Simulation summary

In1 S1 (space group Fm-3m) | GGA-PBEsol | density of electronic states g(E) within roughly 0.2 eV on either side of the Fermi level: 0.487 states/eV per atom | average Fermi velocity: 7.900 10⁵ m/s | total energy with respect to the Pnnm structure: 65.47 meV/atom
S1 Te3 Ti2, freestanding sheet, using the Mo2Te3S cell parameters | GGA-PBE | density of electronic states g(E) within roughly 0.2 eV on either side of the Fermi level: 0.839 states/eV per atom
Ba1 O6 Ru2 Sr1 (space group Imm2), -1% equibiaxial strain in (001) | r²SCAN | density of electronic states g(E) within roughly 0.2 eV on either side of the Fermi level: 0.216 states/eV per atom | spin polarisation near the Fermi level: -91.71 % | largest local magnetic moment (spin contribution): 1.069 Bohr magnetons
FeO (space group Fm-3m) | LAK | density of electronic states g(E) within roughly 0.2 eV on either side of the Fermi level: 0.606 states/eV per atom | average Fermi velocity: 3.276 10⁵ m/s | spin polarisation near the Fermi level: -99.71 % | largest local magnetic moment (spin contribution): 3.703 Bohr magnetons; vs experiment: ordered moment = 4.03 μB (for Fe, for the composition Fe₀.₉₉O, at 8 K, by neutron diffraction, on a powder)
Si6 Ta2 V1 (space group C222), +1.5% equibiaxial strain in (001) | GGA-PBE | density of electronic states g(E) within roughly 0.2 eV on either side of the Fermi level: 0.392 states/eV per atom | strain-induced change in total energy: 7.483 meV/atom | mean biaxial stress (tension positive): 5.587 GPa
Ge1 Ru2 Si1 (space group Pmn21) | LDA | density of electronic states g(E) within roughly 0.2 eV on either side of the Fermi level: 0.706 states/eV per atom
RuCoNiSi6 (space group P3m1), +1% uniaxial strain along [1-100] | r²SCAN | density of electronic states g(E) within roughly 0.2 eV on either side of the Fermi level: 0.305 states/eV per atom
Au1 Cl3 Cu2 (space group P-3m1) | LDA (remark: doubtful) | density of electronic states g(E) within roughly 0.2 eV on either side of the Fermi level: 0.196 states/eV per atom
Hf1 S2 Se2 W1 (space group P3m1) | LDA | density of electronic states g(E) within roughly 0.2 eV on either side of the Fermi level: 0.170 states/eV per atom
SrCaRu2O6 (space group Amm2), +1.6% uniaxial strain along [001], other dimensions held | AM05 | density of electronic states g(E) within roughly 0.2 eV on either side of the Fermi level: 0.696 states/eV per atom
S5 Se1 Sn2 V1 (space group P3m1) | LDA | density of electronic states g(E) within roughly 0.2 eV on either side of the Fermi level: 0.251 states/eV per atom | spin polarisation near the Fermi level: 89.01 % | largest local magnetic moment (spin contribution): 1.078 Bohr magnetons
Cu1 Ni1 Zn2 (space group Pmmm), +2.4% equibiaxial strain in (010) | GGA-PBE | density of electronic states g(E) within roughly 0.2 eV on either side of the Fermi level: 0.411 states/eV per atom | average Fermi velocity: 6.686 10⁵ m/s | strain-induced change in total energy: 2.543 meV/atom | mean biaxial stress (tension positive): 0.874 GPa
MnFeCo3Ni3 (space group P4mm) | GGA-PBEsol | density of electronic states g(E) within roughly 0.2 eV on either side of the Fermi level: 1.226 states/eV per atom | spin polarisation near the Fermi level: -1.74 % | largest local magnetic moment (spin contribution): 2.641 Bohr magnetons
cubic ZrN | AM05 | density of electronic states g(E) within roughly 0.2 eV on either side of the Fermi level: 0.320 states/eV per atom | average Fermi velocity: 10.51 10⁵ m/s
Al1 Sn1 Te2 (space group P4/mmm), using the InSnTe2 cell parameters | LAK | density of electronic states g(E) within roughly 0.2 eV on either side of the Fermi level: 0.411 states/eV per atom | average Fermi velocity: 5.914 10⁵ m/s
As2 Au1 Ba2 Pt1 (space group P-6m2), -0.75% equibiaxial strain in (11-20) | GGA-PBE | density of electronic states g(E) within roughly 0.2 eV on either side of the Fermi level: 0.362 states/eV per atom | strain-induced change in total energy: 0.922 meV/atom | mean biaxial stress (tension positive): -0.724 GPa